{"formula": "Ni2B", "sg": "#140", "xc": "HSE06 hybrid DFT", "density of states N(E) averaged over approximately EF ± 0.2 eV [states/eV per atom]": 0.368}
{"formula": "Ni", "sg": "Fm-3m", "case": "+0.75% uniaxial strain along [111]", "experimental value": "unstrained Ni (Fm-3m): volume 10.94 Å³/atom (diffraction)", "xc": "r2SCAN meta-GGA", "atomic volume [A^3/atom]": 10.6}
{"formula": "Mg2RuH6", "sg": "Fm-3m", "case": "+2% uniaxial strain along [111], other dimensions held", "xc": "vdW-DF3-opt1", "calculated band-gap energy [eV]": 3.08}
{"formula": "ScPtCo2", "sg": "P4/mmm", "case": "spins up-down-up-down", "xc": "HISS", "remark": "doubtful", "energy relative to the state initialized with parallel spins [meV per Co atom]": -84.40}
{"formula": "Hf2V3Co", "sg": "#166", "case": "at a pressure of 5 GPa", "xc": "DFT (PBEsol)", "density of states N(E) averaged over approximately EF ± 0.2 eV [states/eV per atom]": 0.841}
{"formula": "Y3HfZn2Al6", "sg": "#160", "xc": "DFT (PBEsol)", "atomic volume [A^3/atom]": 18.7}
{"formula": "Cu6AgAuZn4", "sg": "#139", "xc": "PET-OMat-S (machine-learned potential)", "elastic tensor component C44 [GPa]": 70.42, "Hill-averaged Poisson ratio": 0.391, "longitudinal wave velocity of the polycrystalline aggregate [km s⁻¹]": 4.011, "vt (polycrystal) [km s⁻¹]": 1.700, "elastic Debye temperature θD [K]": 239.9}
{"formula": "Ca3Tl4Al2", "sg": "#12", "xc": "PET-MAD-S 1.6 (machine-learned potential)", "atomic volume [A^3/atom]": 26.4}
{"formula": "HfMoSn2S8", "sg": "#12", "xc": "PET-OMAD-S (machine-learned potential)", "minimum optical phonon frequency ω_min at the Γ point (imaginary modes negative) [cm⁻¹]": 17.58}
{"formula": "Mn3STe2", "sg": "Imm2", "xc": "PET-OMat-S (machine-learned potential)", "remark": "not the ground state; without LO-TO splitting", "highest-frequency Γ mode without LO–TO splitting [cm⁻¹]": 264}
{"formula": "SrO", "sg": "#194", "experimental value": "SrO (Fm-3m): Poisson's ratio 0.212 (300 K, Hill average of single-crystal elastic constants); SrO (phase not stated): longitudinal speed of sound 5.899 km/s (80 K, Hill average of single-crystal elastic constants)", "xc": "N12", "remark": "doubtful", "Hill-averaged Poisson ratio": 0.336, "longitudinal wave velocity of the polycrystalline aggregate [km s⁻¹]": 5.106}
{"formula": "Sc3O", "sg": "#193", "xc": "r2SCAN meta-GGA", "atomic volume [A^3/atom]": 18.3}
{"formula": "Na2GeN2", "sg": "#12", "xc": "DFT (PBEsol)", "mean distance d_avg of the 2 nearest atoms from the Ge site [Å]": 1.695}
{"formula": "Zn4SSeTe2", "sg": "#12", "xc": "vdW-DF2", "ΔEf [eV/atom]": -0.37}
{"formula": "GdCdAsO", "sg": "#129", "xc": "DFT (PBEsol)", "density [g cm⁻³]": 8.015, "average nearest-neighbour interatomic distance [Å]": 2.522, "lattice parameter a [Å]": 4.080, "lattice constant c [Å]": 8.975, "mean distance d_avg of the 8 nearest atoms from the Cd site [Å]": 2.816}
{"formula": "Fe3AlInSi3", "sg": "P-1", "case": "-1% biaxial strain in the (001) plane", "xc": "DFT (PBEsol)", "strain-induced change in total energy [meV/atom]": 2.889, "average in-plane stress (tensile positive) [GPa]": -3.595}
{"formula": "Ba2Pb2As2O", "sg": "#139", "case": "using the Ba2Ca2As2O cell parameters", "xc": "HSE06 hybrid DFT", "density of states N(E) averaged over approximately EF ± 0.2 eV [states/eV per atom]": 0.059}
{"formula": "Rb2AgF5", "sg": "#123", "case": "-1.5% strain along [100], no Poisson relaxation", "xc": "LAK", "density of states N(E) averaged over approximately EF ± 0.2 eV [states/eV per atom]": 0.614}
{"formula": "CsNbO3", "sg": "#99", "xc": "rSCAN", "remark": "doubtful", "direction-averaged hole mass mh (harmonic mean) [m0]": 1.585}
{"formula": "HgZn4S2Te3", "sg": "#160", "xc": "DFT (PBEsol)", "ΔEf [eV/atom]": -0.41}
{"formula": "Ti2CoNiSi2", "sg": "#160", "xc": "r2SCAN meta-GGA", "density of states N(E) averaged over approximately EF ± 0.2 eV [states/eV per atom]": 0.606}
{"formula": "CoIn6", "sg": "#123", "case": "uniaxial strain ε = -1% along [100]", "xc": "r2SCAN meta-GGA", "density of states N(E) averaged over approximately EF ± 0.2 eV [states/eV per atom]": 0.623, "strain-induced change in total energy [meV/atom]": 0.639, "uniaxial stress σ (positive in tension) [GPa]": -0.729}
{"formula": "CoPt3", "sg": "#65", "experimental value": "CoPt3 (L1_2 ordered, Pm-3m): ordered moment 1.64 μB (for Co, bulk, chemically ordered, polarized neutron scattering)", "xc": "DFT (PBEsol)", "density of states N(E) averaged over approximately EF ± 0.2 eV [states/eV per atom]": 1.297, "mean Fermi speed [10⁵ m/s]": 3.357, "degree of spin polarisation around EF [%]": -46.98, "G_VRH [GPa]": 109.4, "VRH-averaged elastic modulus E [GPa]": 289.2, "highest spin moment of any atom [Bohr magnetons]": 1.988}
{"formula": "TaZnAl2", "sg": "#139", "xc": "HSE06 hybrid DFT", "remark": "without LO-TO splitting", "highest-frequency Γ mode without LO–TO splitting [cm⁻¹]": 347}
{"formula": "CoIn2", "sg": "#225", "xc": "HSE06 hybrid DFT", "remark": "doubtful: a missing or small moment may come from starting with too little spin, or none; without LO-TO splitting", "highest-frequency Γ mode without LO–TO splitting [cm⁻¹]": 185}
{"formula": "InGaAl3Sb5", "sg": "#8", "case": "(001) biaxial strain, ε∥ = +1.6%, ε⊥ = 0", "xc": "DFT (PBEsol)", "direction-averaged hole mass mh (harmonic mean) [m0]": 0.088, "strain-induced change in total energy [meV/atom]": 5.306, "average in-plane stress (tensile positive) [GPa]": 1.736}
{"formula": "Ru2CoPtNi2", "sg": "P4mm", "xc": "r2SCAN meta-GGA", "density of states N(E) averaged over approximately EF ± 0.2 eV [states/eV per atom]": 1.129, "degree of spin polarisation around EF [%]": -8.36, "highest spin moment of any atom [Bohr magnetons]": 1.998}
{"formula": "MgHg3Se2Te2", "sg": "#35", "xc": "PET-MAD-S 1.6+D3(BJ) (machine-learned potential)", "ΔEf [eV/atom]": -0.46}
{"formula": "Ca2PdZn2", "sg": "#71", "xc": "PET-OMat-S (machine-learned potential)", "remark": "without LO-TO splitting", "highest-frequency Γ mode without LO–TO splitting [cm⁻¹]": 207}
{"formula": "3R-MoSe2", "case": "+2% strain along [0001], no Poisson relaxation", "experimental value": "MoSe2 (phase not stated): hole mass 0.75 m_e (monolayer, spin-resolved, heavier of two spin-split valence bands)", "xc": "GFN1-xTB (tight binding)", "remark": "doubtful: it relaxed to a cell whose proportions differ from the given one's by over 8%", "direction-averaged hole mass mh (harmonic mean) [m0]": 1.599, "strain-induced change in total energy [meV/atom]": 1.438, "uniaxial stress σ (positive in tension) [GPa]": 1.046}
{"formula": "In4Ga4SeSTe6", "sg": "#6", "xc": "BEEF-vdW", "density of states N(E) averaged over approximately EF ± 0.4 eV [states/eV per atom]": 0.395}
{"formula": "SrGa2PtO6", "sg": "#148", "xc": "MACE-MPA-0 (machine-learned potential)", "remark": "without LO-TO splitting", "highest-frequency Γ mode without LO–TO splitting [cm⁻¹]": 558}